First-principles data

AlNbO$_{4}$ [Pnc2]
functional: DFT-PBEsol
remark: doubtful
hole conductivity effective mass (directional harmonic mean): 1.959 m_0

AgAlO2 [P63/mmc], +2% biaxial strain in the (0001) plane, other dimensions held
functional: DFT-r2SCAN
avg. NN distance r$_{NN}$: 1.985 Å
min. O–1NN distance: 1.941 Å
longest center-to-vertex distance in the O coordination polyhedron: 2.119 Å

hafnon (HfSiO$_{4}$)
functional: PET-OMAD-S (machine-learned potential)
remark: without LO-TO splitting
highest-frequency Γ mode without LO–TO splitting: 1001 1/cm
lab value: highest zone-centre phonon = 1018 cm⁻¹ (Raman spectroscopy)

Ga$_{3}$Al$_{2}$P$_{3}$As$_{2}$ [Imm2]
functional: GFN1-xTB (tight binding)
arithmetic mean of the Voigt and Reuss shear moduli: 34.80 GPa
Hill-averaged Young's modulus: 88.30 GPa
Voigt-Reuss-Hill Poisson ratio ν$_{VRH}$: 0.269
estimated Vickers hardness (empirical correlation): 5.254 GPa
v$_{L}$ (polycrystal): 5.415 km s⁻¹
transverse elastic wave velocity in the polycrystal: 3.045 km s⁻¹

Sc$_{2}$InGaN$_{4}$ [C2/m]
functional: HISS
volume: 11 Å³ per atom

B19 NbPt, +1.8% [010]/[001] shear strain
functional: SG4
lowest zone-center optical phonon frequency (negative if imaginary): 92.53 1/cm

WMo$_{2}$ [P$\bar{1}$], +3% biaxial strain parallel to (010), zero out-of-plane strain
functional: PET-MAD-S 1.6 (machine-learned potential)
remark: without LO-TO splitting
highest-frequency Γ mode without LO–TO splitting: 202 1/cm

YRuSi [P4/nmm]
functional: DFT-PBEsol
remark: without LO-TO splitting
highest-frequency Γ mode without LO–TO splitting: 357 1/cm

SrHgSi [P6$_{3}$/mmc]
functional: DFT-PBEsol
B$_{0}$: 52 GPa

LaYO$_{3}$ [Imma]
functional: r²SCANh
theoretical band-gap energy: 5.2 eV

NaSrScF$_{6}$ [P312]
functional: DFT-PBEsol
heat of formation: -3.7 eV atom⁻¹

In5GaP4Sb2 [P3m1]
functional: DFT-PBEsol
volume: 27 Å³ per atom

Na$_{4}$BrCl$_{3}$ [Amm2]
functional: DFT-HSE06
electron band mass: 0.48 m_0

SnCdTe2 [P3m1]
functional: DFT (LDA)
volume: 34 Å³ per atom

BaCu2O3 [Cmmm]
functional: DFT (LDA)
DOS near E$_{F}$ (about ±0.4 eV): 0.301 states/eV per atom

Na$_{2}$AuPO$_{4}$ [I$\bar{4}$2m]
functional: r²SCAN+D3(BJ)-ATM
electron band mass: 0.46 m_0